Computed values

VSiC2 (No. 156); PBE; volume 11.0 A^3/atom
AlB2-type ZrB2 (No. 191); PBEsol; volume 10.1 A^3/atom; vs experiment: volume = 10.18 Å³/atom (diffraction)
WMoS2Se2 (No. 187); rev-vdW-DF2; volume 19.2 A^3/atom
CoNiB2 (Amm2); PBEsol; volume 7.7 A^3/atom
Sn4S5Se3 (No. 160); LDA; volume 23.7 A^3/atom
WSeTe (No. 164); r2SCAN+D3(BJ); volume 22.9 A^3/atom
WSnSe4 (Imma); optB88-vdW; volume 27.2 A^3/atom
Sb2Te3 (Pnma); PBE+D3(BJ); volume 31.6 A^3/atom; vs experiment: Sb2Te3 (R-3m): volume = 31.24 Å³/atom (diffraction)
Cs4NaLiGa2Cl12 (R3m); MACE-MPA-0 (machine-learned potential); volume 29.2 A^3/atom
barium calcium fluoride BaCaF4 (No. 166); PBEsol; volume 16.5 A^3/atom
Al5PAs4 (No. 82); PBEsol; volume 22.4 A^3/atom
Mg2Cu2SnSb (Pmn21); PBEsol; volume 19.4 A^3/atom